* cubic PbCd₆O₈(210) surface (space group Fm3̄m): r2SCAN surface energy 1.00 J/m2
* orthorhombic Ru₃Al₂B₂ (space group Cmmm): r2SCAN formation energy -0.51 eV/atom
* hexagonal Au₄InSb₃ (space group P6̄m2): r2SCAN+rVV10 redness a* less yellowness b* -4.5
* orthorhombic Ni₃Sn(121) surface (space group Pmmn), no spin: r2SCAN surface energy 1.75 J/m2
* Fe2MnAl (space group I4/mmm): r2SCAN magnetic moment 0.00 μB/atom [experiment: Fe2MnAl (Fm-3m): saturation moment per atom 0.295 μB (spontaneous magnetisation)]
* CsTeSe3 (space group P21/c): r2SCAN+rVV10 magnetic moment 0.00 μB/atom
* trigonal Tl₂BaTe₂ (space group P3̄m1): r2SCAN+rVV10 density 6.64 g/cm³, energy above competing phases 50 meV/atom, cohesive energy 3.39 eV/atom
* orthorhombic CdSiAsP (space group I2₁2₁2₁): HSE06 lattice thermal conductivity in its best direction at 300 K by the Boltzmann equation in HSE06 9.84 W/(m K), rise in the lattice thermal conductivity in HSE06 at 300 K with one isotope of each element 1.64 %
* ScMn6Sn6 (space group P6/mmm), (10-13) surface: r2SCAN (remark: perhaps lowered by a distortion) surface energy 1.03 J/m2
* chernovite-(Y) (yttrium arsenate): r2SCAN, Reuss's bound at 300 K Reuss bulk modulus at 300 K by r2SCAN 131.5 GPa [experiment: bulk modulus 142 GPa (zircon, powder, 300 K, high-pressure XRD)]
* Th3IrTe2 (space group P4/mmm): r2SCAN+rVV10 density 11.93 g/cm³, energy above competing phases 308 meV/atom, cohesive energy 6.26 eV/atom, states at Fermi level 0.88 per eV per atom
* AuSe4S2Br2 (space group P-1), (-112) surface: r2SCAN+rVV10 surface energy 0.23 J/m2
* rhombohedral Mg₄ZnS₅ (space group R3m): r2SCAN+rVV10 density 2.45 g/cm³, energy above competing phases 57 meV/atom, cohesive energy 3.93 eV/atom
* SrPd2Ge2 (space group I4/mmm): r2SCAN phonon-limited resistivity at 300 K along the best direction 25.62 μΩ cm
* GaVO4 (space group I-4): HSE06 with independent particles Abbe number on HSE06's bands 26.5, electronic permittivity by independent particles on HSE06's bands 2.70
* rhombohedral In₃Se₂S₂(0001) surface (space group R3̄m): r2SCAN+rVV10 surface energy 0.14 J/m2
* tetragonal ScW₂Al₄ (space group I4/mmm): r2SCAN formation energy -0.30 eV/atom
* TbHI2 (space group R3m): HSE06 (remark: 4f levels left out) computed band gap 3.77 eV
* monoclinic Cu₂CdSnTeSe₃ (space group Cm): HSE06 computed least direct gap 0.64 eV, computed band gap with spin-orbit coupling 0.54 eV, density 5.73 g/cm³, energy above competing phases 10 meV/atom
* HfSnO4 (space group Cmmm): r2SCANh electronic permittivity 3.99, lowest optical vibration at Γ 124 cm⁻¹, highest vibration at Γ, with the longitudinal shift 792 cm⁻¹
* trigonal AlSiO₃ (space group P3̄1m): r2SCAN+rVV10 lattice thermal conductivity along a at 300 K by the Boltzmann equation in r2SCAN 72.29 W/(m K), lattice thermal conductivity along b at 300 K by the Boltzmann equation in r2SCAN 72.29 W/(m K), lattice thermal conductivity along c at 300 K by the Boltzmann equation in r2SCAN 47.33 W/(m K), free path beyond which half of the heat is carried at 300 K by the Boltzmann equation in r2SCAN 146.7 nm, mean lattice thermal conductivity with one isotope of each element at 300 K by the Boltzmann equation in r2SCAN 64.34 W/(m K), share of the heat-carrying phonons' scattering that is by four-phonon collisions at 300 K by the Boltzmann equation in r2SCAN 1.9 %
* monoclinic Cu₃In₂AlSe₆ (space group C2): HSE06 formation energy -0.66 eV/atom
* Li2Cu3 (space group P-1), (101) surface: r2SCAN work function 2.90 eV
* VOF (space group Pmn21): Boltzmann equation in the hybrid HSE06 share of the lattice thermal conductivity that is tunnelling between modes at 300 K by the Boltzmann equation in HSE06 5.77 %, mean width of the phonons, as a share of their frequency, in HSE06 at 300 K 1.2 %